Simulation summary

In experiments on TlI (Pm-3m), the volume is 36.99 Å³/atom (diffraction). NaCl-type TlI was studied in DFT (r2SCAN), where its volume equals 44 Å3/atom.

As measured, KSiH3 (Pnma) has a volume of 16.26 Å³/atom (diffraction). Within DFT (r2SCAN), β-KSiH3 (space group Pnma) is found to have a volume of 16 Å3/atom.

Within DFT (r2SCAN), Fe7Ga (space group I4/mmm) is found to have a volume of 12 Å3/atom.

In the lab, YPtSb (F-43m) shows a volume of 23.05 Å³/atom (diffraction). half-Heusler YPtSb was studied in revTPSS, where its volume equals 24 Å3/atom.

Hf2Mn (space group Fd-3m) was studied in DFT (r2SCAN), where its volume equals 19 Å3/atom.

When WSi2 (I4/mmm) is measured, the volume is 13.48 Å³/atom (diffraction). Within DFT (r2SCAN), alpha-WSi2 is found to have a volume of 13 Å3/atom.

In the lab, Cu3AsS4 (Pmn21) shows a volume of 18.27 Å³/atom (diffraction). Cu3AsS4 (space group Pmn21) was studied in hybrid DFT (HSE06), where its volume equals 18 Å3/atom.

Sc4Al2O9 (space group P21/c) was studied in DFT (r2SCAN), where its volume equals 12 Å3/atom.

Within r2SCAN+rVV10, CsTe4 (space group P21/c) is found to have a volume of 41 Å3/atom.

Within r2SCAN+rVV10, AgZn2InTe4 (space group I-42m) is found to have a volume of 31 Å3/atom.

Within DFT (r2SCAN), Na2H4Te2O7 (space group P-1) is found to have a volume of 13 Å3/atom.

Experimentally, CaMg2 (P63/mmc) has a volume of 28.74 Å³/atom (293 K, diffraction). Within DFT (r2SCAN), CaMg2 (space group P63/mmc) is found to have a volume of 28 Å3/atom.